With WC, we obtain for BaMg2Si2 [I4/mmm] a density of states within about 0.2 eV of the Fermi level of 0.303 states/eV per atom.
With HSE12s+SOC, we obtain for A15 Ti3Au a density of states within about 0.2 eV of the Fermi level of 0.676 states/eV per atom.
Calculations on TiMo2 [P4/nmm] with r2SCAN yield a density of states within about 0.2 eV of the Fermi level of 0.963 states/eV per atom, a Drude plasma energy (mean over directions) of 5.040 eV, a Drude plasma energy (in the basal plane) of 5.478 eV, a Drude plasma energy (along c) of 4.024 eV, a resistivity times mean free path, ρλ (mean over directions) of 8.342 10⁻¹⁶ Ω m² and a resistivity times mean free path, ρλ (in the basal plane) of 6.984 10⁻¹⁶ Ω m².
Calculations on Os2O5 [C2/m] with optB86b-vdW yield a density of states within about 0.2 eV of the Fermi level of 0.353 states/eV per atom.
With PBEsol, we obtain for GePb3C3Sn [R3m] a density of states within about 0.2 eV of the Fermi level of 0.405 states/eV per atom, an elastic constant C11 of 127.5 GPa, an elastic constant C12 of 51.13 GPa, an elastic constant C13 of 51.31 GPa, an elastic constant C33 of 76.94 GPa and an elastic constant C44 of 0.20 GPa.
With r2SCAN, we obtain for Y2InGe [Amm2] a density of states within about 0.2 eV of the Fermi level of 0.626 states/eV per atom, a mean Fermi velocity of 3.810 10⁵ m/s, a Drude plasma energy (mean over directions) of 3.377 eV and a resistivity times mean free path, ρλ (mean over directions) of 18.49 10⁻¹⁶ Ω m².
With HSE06, we obtain for SrYIn4 [I-4m2] a density of states within about 0.2 eV of the Fermi level of 0.489 states/eV per atom.
With LDA (VWN), we obtain for ordered Ta0.2Nb0.8N [P-6m2] a density of states within about 0.2 eV of the Fermi level of 0.114 states/eV per atom.
Calculations on ZnRh2 [Fd-3m] (in the MgRh2 lattice) with vdW-DF-cx (remark: doubtful) yield a density of states within about 0.2 eV of the Fermi level of 1.205 states/eV per atom.
With r2SCAN+SOC, we obtain for FrAgF5 [C2/m] ((010) in-plane biaxial strain of +1%) a density of states within about 0.2 eV of the Fermi level of 0.074 states/eV per atom.
With PBEsol, we obtain for CrC [Cmcm] a density of states within about 0.2 eV of the Fermi level of 0.575 states/eV per atom and a mean Fermi velocity of 3.656 10⁵ m/s.
Calculations on ordered Zr0.5Ti0.5NiGe2 [P4mm] (P = 20 GPa) with rev-vdW-DF2 yield a density of states within about 0.2 eV of the Fermi level of 0.632 states/eV per atom.
With r2SCAN+rVV10, we obtain for Nb2PtS4Se2 [P3m1] a density of states within about 0.2 eV of the Fermi level of 0.482 states/eV per atom.
With HSE12s+SOC, we obtain for Pd3PtPb4 [Pm] (on the lattice of Pd3PtSn4) a density of states within about 0.2 eV of the Fermi level of 0.271 states/eV per atom.
Calculations on ordered Sn0.5Ge0.2Si0.3 [Imm2] with LDA yield a density of states within about 0.2 eV of the Fermi level of 0.123 states/eV per atom.
Calculations on ZrRu3Si2 [P6/mmm] with PBEsol yield a density of states within about 0.2 eV of the Fermi level of 0.739 states/eV per atom, a shear modulus (Hill average) of 109.3 GPa, a Young's modulus (Hill average) of 282.5 GPa, an elastic constant C11 of 346.3 GPa, an elastic constant C12 of 131.4 GPa and an elastic constant C13 of 176.8 GPa.
Calculations on MgCoO2 [P4/mmm] with r2SCAN (remark: not the ground state; doubtful: the run may have ended in a false, metastable or unconverged electronic or spin state) yield a density of states within about 0.2 eV of the Fermi level of 0.447 states/eV per atom, a mean Fermi velocity of 1.852 10⁵ m/s, a spin polarisation near the Fermi level of -51.24 % and a largest spin moment on one atom of 2.522 μB.
With r2SCAN, we obtain for Ti3Ir2NiAl3 [P-62m] ((0001) in-plane biaxial strain of +4.5%) a density of states within about 0.2 eV of the Fermi level of 0.463 states/eV per atom, an energy relative to the unstrained cell of 59.03 meV/atom and a mean in-plane stress, positive in tension of 13.42 GPa.
Calculations on Nb2CuC [R-3m] with HSE06 yield a density of states within about 0.2 eV of the Fermi level of 0.472 states/eV per atom, a mean Fermi velocity of 4.905 10⁵ m/s, a shear modulus (Hill average) of 94.57 GPa, a Young's modulus (Hill average) of 239.3 GPa, an elastic constant C11 of 346.8 GPa and an elastic constant C12 of 99.46 GPa.
With r2SCAN, we obtain for ScCu3 [Fm-3m] a density of states within about 0.2 eV of the Fermi level of 0.592 states/eV per atom and a mean Fermi velocity of 5.490 10⁵ m/s.
With PBEsol, we obtain for MgIrZn2 [P4/mmm] a density of states within about 0.2 eV of the Fermi level of 0.409 states/eV per atom, a mean Fermi velocity of 6.629 10⁵ m/s, a shear modulus (Hill average) of 55.86 GPa, a Young's modulus (Hill average) of 147.2 GPa, an elastic constant C11 of 177.6 GPa and an elastic constant C12 of 111.6 GPa.
With PBEsol, we obtain for Ba2V2Se2OF2 [I4/mmm] (under uniaxial strain of +1.5% in the [100] direction) (remark: not the ground state; doubtful: two programs disagree under PBEsol) a density of states within about 0.2 eV of the Fermi level of 0.382 states/eV per atom, a largest spin moment on one atom of 1.579 μB, an energy relative to the unstrained cell of -27.05 meV/atom and a uniaxial stress, positive in tension of 0.303 GPa.
Calculations on Gd3ScO [Pm-3m] with AM05+U (remark: not the ground state) yield a density of states within about 0.2 eV of the Fermi level of 0.942 states/eV per atom, a spin polarisation near the Fermi level of -15.28 %, a shear modulus (Hill average) of 39.47 GPa, a Young's modulus (Hill average) of 99.14 GPa, an elastic constant C11 of 102.8 GPa and an elastic constant C12 of 50.12 GPa.
With r2SCAN, we obtain for AlB2 [P6/mmm] (under uniaxial strain of +0.5% in the [0001] direction) a density of states within about 0.2 eV of the Fermi level of 0.117 states/eV per atom, an energy relative to the unstrained cell of 0.351 meV/atom and a uniaxial stress, positive in tension of 2.116 GPa.
With WC+SOC, we obtain for ordered Ta0.5Nb0.5W3 [P4/mmm] a density of states within about 0.2 eV of the Fermi level of 0.387 states/eV per atom.
With SCAN, we obtain for Rh3Ir [Pm-3m] a density of states within about 0.2 eV of the Fermi level of 1.172 states/eV per atom and a mean Fermi velocity of 5.335 10⁵ m/s.
With r2SCAN, we obtain for Sr2Cr3As2O2 [I-4m2] a density of states within about 0.2 eV of the Fermi level of 0.351 states/eV per atom, a spin polarisation near the Fermi level of 21.61 % and a largest spin moment on one atom of 3.357 μB. Experiment gives Sr2Cr3As2O2 (I4/mmm) an ordered moment of 2.68 μB (for Cr, neutron powder diffraction).
With r2SCAN+SOC, we obtain for TiTaMnNi [F-43m] ((001) in-plane biaxial strain of -0.5%) a density of states within about 0.2 eV of the Fermi level of 1.074 states/eV per atom, a mean Fermi velocity of 2.770 10⁵ m/s, an energy relative to the unstrained cell of 0.518 meV/atom and a mean in-plane stress, positive in tension of -1.253 GPa.
With HISS, we obtain for Ca2Os2Ge2C [C2/m] ([010], [001] shear strain component = +3.6%) a density of states within about 0.2 eV of the Fermi level of 0.243 states/eV per atom, an energy relative to the unstrained cell of 4.318 meV/atom and a shear stress of 2.149 GPa.
Calculations on Ti3Mo5 [Im-3m] with optB88-vdW yield a density of states within about 0.2 eV of the Fermi level of 1.314 states/eV per atom.
With LDA, we obtain for Pt6CdAg3 [Pm] (ε_biax = +2.25% in the (010) plane, all other strains zero) a density of states within about 0.2 eV of the Fermi level of 0.691 states/eV per atom.
With BLYP, we obtain for ScRuNiIn [F-43m] a density of states within about 0.2 eV of the Fermi level of 0.415 states/eV per atom and a mean Fermi velocity of 3.456 10⁵ m/s.